Computed values

With rSCAN, we obtain for TiMoC [P3m1] a density of states within about 0.4 eV of the Fermi level of 0.485 states/eV per atom. With DFT (PBEsol), we obtain for a (1 1 0) slab of half-Heusler MnNiSb [F4̄3m, no. 216] (6.3 Å thick) (remark: doubtful) a density of states within about 0.2 eV of the Fermi level of 0.376 states/eV per atom. Calculations on the (11-20) surface of Cd5STe4 [R3m] (6.7 Å film) with DFT-LDA yield an electron affinity of 4.1 eV. With DFT (PBEsol), we obtain for Al₄AuCu [Cmme, no. 67] a lattice constant a of 5.156 Å, a lattice constant b of 8.558 Å, a lattice constant c of 8.673 Å, a density of 6.395 g/cm³, a mean distance to the nearest neighbour of 2.575 Å and a shortest distance between two atoms of 2.543 Å. With PBE+D3(BJ), we obtain for a neutral selenium-site vacancy (next to 2 Mo and 1 W) in Mo₃S₅Se₃W [Pm, no. 6] (cell size N_atoms = 24) a calculated widest gap near the Fermi level of 0.358 eV and a calculated gap between filled and empty levels of 0.358 eV. With DFT-LDA, we obtain for a neutral platinum-site vacancy (next to 4 La, 4 Pd and 4 Pt) in La₂Pd₃Pt₃ [P4̄m2, no. 115] (cell size N_atoms = 32) (remark: doubtful: the average over energy may be far from the value at the Fermi level itself, and can even change the other way) a density of states within about 0.4 eV of the Fermi level of 0.357 states/eV per atom. With DFT (PBEsol), we obtain for tetragonal WO3 [P4/ncc] a calculated band gap of 1.1 eV. In experiments on WO3 (monoclinic, P21/c), the band gap is 2.61 eV (powder, UV-vis diffuse reflectance). Calculations on a (112̄0) slab of rhombohedral antimony (6.6 Å thick) with r2SCAN meta-GGA yield a calculated band gap of 0.4 eV. As measured, bulk Sb (amorphous) has a band gap of 0.1 eV. Calculations on the (110) surface of YScN2 [P4/mmm] (16.5 Å film) with DFT (PBE) yield an ionization energy of 3.2 eV. Calculations on a (1 1 0) slab of sphalerite zinc telluride (6.4 Å thick) with bond-order (force field) yield a surface energy of 0.7 J/m². Experimentally, it has a surface energy of 0.56 J/m² ((110) face, fracture energy, fracture experiments). With PW91, we obtain for a (1 0 0) slab of O₄SnV [Cmmm, no. 65] (9.7 Å thick) a work function of 6.8 eV. Calculations on rock-salt strontium selenide [Fm3̄m, no. 225] with DFT (PBEsol) yield a mean electronic relative permittivity of 5.413, a long-wavelength refractive index (mean over directions) of 2.326 and a birefringence (extraordinary less ordinary index) of 0.000. Experimentally, it has an electronic permittivity of 4.8 (rock-salt) and a refractive index of 2.22 (at 589 nm).